DFT-r2SCAN gives monoclinic Nb3W3Co6Ag (space group #8) (+6.75% [010]/[001] shear strain) an average distance from each atom to its closest neighbor of 2.456 Å, a distance from cobalt to the closest atom in its first coordination shell of 2.361 Å and a maximum first-shell Co–neighbour separation r_max of 3.214 Å. DFT-PBEsol gives a freestanding sheet of Sb2S3 (both in-plane lattice constants changed by +0.75%) a computed electronic band gap of 1.09 eV. DFT-PBEsol gives tetragonal CoNiSi4 (space group #123) a ρ_0λ along c of 15.62 10⁻¹⁶ Ω m². optB88-vdW gives L12 TiPt3 (space group #221) an average Fermi velocity of 2.510 10⁵ m/s, a Hill-averaged shear modulus G_H of 106.7 GPa, a VRH Young's modulus of 278.4 GPa, a single-crystal elastic constant C11 of 336.8 GPa, a single-crystal elastic constant C12 of 187.3 GPa and a single-crystal elastic constant C44 of 135.5 GPa. WC predicts that orthorhombic Cr4GaAlB4 (space group #65) (remark: doubtful: it includes the strain energy of another functional's geometry) has a formation energy per atom of -0.42 eV atom⁻¹. PBEsol+D3(BJ) predicts that orthorhombic GeSiO4 (space group #65) (+1% biaxial strain parallel to (001)) has a computed minimum direct energy gap of 2.736 eV. DFT-r2SCAN gives MnSiN2 (space group Cm) a maximum local spin moment of 3.289 μ_B. DFT-PBEsol gives Mn4GaAlB4 (space group Cmmm) (+1% biaxial strain in the (010) plane) a maximum first-shell Mn–neighbour separation r_max of 2.156 Å and a strain component in the direction normal to (010) of -1.032 %. DFT-PBEsol gives tetragonal Sr2ZrSnO6 (space group #87) a formation energy per atom of -2.88 eV atom⁻¹. PBE+D3(BJ) gives trigonal HfSnS4 (space group #156) (+2% biaxial strain parallel to (0001)) an atomic volume of 22.9 A^3/atom. DFT-r2SCAN predicts that Pd3P (space group Pnma) (-1.6% uniaxial strain along [010]) has a maximum first-shell Pd–neighbour separation r_max of 2.553 Å and a mean strain normal to the load axis of 0.575 %. optB88-vdW gives tetragonal BaSrTi2O6 (space group #123) (+0.75% biaxial strain parallel to (001)) a computed electronic band gap of 1.83 eV. Measurements on Ba0.5Sr0.5TiO3 (alloy, Pm-3m) find an optical gap of 3.05 eV (film, spin-coated at 5500 rpm on Si(100), annealed 850 C, reflectance Tauc plot). PET-OMat-S (machine-learned potential) gives tetragonal Fe2CoNi (space group #123) (remark: doubtful: it relaxed to a cell whose proportions differ from the given one's by over 8%; without LO-TO splitting) a highest phonon wavenumber at q = 0 (without LO–TO splitting) of 293 cm⁻¹. DFT-r2SCAN gives tetragonal CaTiO3 (space group #99) (remark: doubtful: two programs disagree under PBEsol) an ε_s of 44.7. As measured, CaTiO3 (Pnma) has a static permittivity of 330 (25 K, low-frequency dielectric measurement). rVV10 gives rhombohedral GaAlNSb (space group #160) an atomic volume of 19.6 A^3/atom. PET-OMat-S (machine-learned potential) gives monoclinic In4SeS3 (space group #6) (remark: doubtful: it relaxed to a cell whose proportions differ from the given one's by over 8%) a formation energy per atom of -0.51 eV atom⁻¹.